Computed values

MGGAC gives Rb2InSbTe4 [P2/m] a hole effective mass (harmonic mean over directions) of 0.856 m_e.

GGA-PBEsol predicts that CuAcSeO6 [No. 149] (on the lattice of AcCuTeO6) (remark: without LO-TO splitting) has a highest phonon wavenumber at q = 0 (without LO–TO splitting) of 648 cm-1.

r²SCAN predicts that orthorhombic BaSi2 has a lattice constant a of 9.049 angstrom, a cell parameter along the b axis of 6.752 angstrom, a lattice constant c of 11.60 angstrom, a density of 3.627 g/cc, an average nearest-neighbor distance of 2.732 angstrom and a distance from silicon to the closest atom in its first coordination shell of 2.386 angstrom. When it is measured, a = 8.92, b = 6.75, c = 11.57 Å (diffraction, on the paper's own axes) and the density is 3.54 g/cm³ (orthorhombic BaSi2 type).

HSE gives CrPd4 [I4/m] (remark: not the ground state) a magnetic moment of 0.7 μB/atom.

r2SCAN+SOC predicts that Cu2Pd3Ge [No. 65] (-3% uniaxial strain along [010]) has a N(E) within ~0.2 eV of E_F of 0.246 states/eV per atom, a strain energy of 4.412 meV/atom and a σ (uniaxial, tension positive) of -3.283 GPa.

r²SCAN gives Pd2B [No. 58] (-1.2% biaxial strain in the (100) plane) (remark: without LO-TO splitting) a highest phonon wavenumber at q = 0 (without LO–TO splitting) of 580 cm-1.

HSE gives Mg2GeO4 [No. 121] (remark: without LO-TO splitting) a highest phonon wavenumber at q = 0 (without LO–TO splitting) of 775 cm-1. As measured, Mg2GeO4 (Fd-3m) has a highest zone-centre phonon of 777 cm⁻¹ (powder, Raman).

LDA predicts that Pb2Sn4SiC [No. 82] has a bulk modulus of 59 GPa.

evGW0@r2SCAN predicts that Ga2HgS2Se2 [No. 5] has a calculated band gap of 2.5 eV.

r²SCAN gives CaNiCu2 [R3m] a density of 5.382 g/cc, an average nearest-neighbor distance of 2.467 angstrom, a lattice constant a of 4.093 angstrom, a lattice constant c of 14.41 angstrom and an average Ca-site bond length (2 nearest neighbors) of 2.732 angstrom.

rVV10 gives orthorhombic HgO a cell parameter along the b axis of 5.583 angstrom, a lattice constant c of 3.614 angstrom and a density of 10.54 g/cc. In experiments on it, a = 6.613, b = 5.521, c = 3.522 Å (diffraction, on the paper's own axes) and the density is 11.209 g/cm³ (montroydite, calculated from X-ray cell).

r²SCAN predicts that Ga2In3AsSb4 [No. 44] (remark: without LO-TO splitting) has a highest phonon wavenumber at q = 0 (without LO–TO splitting) of 217 cm-1.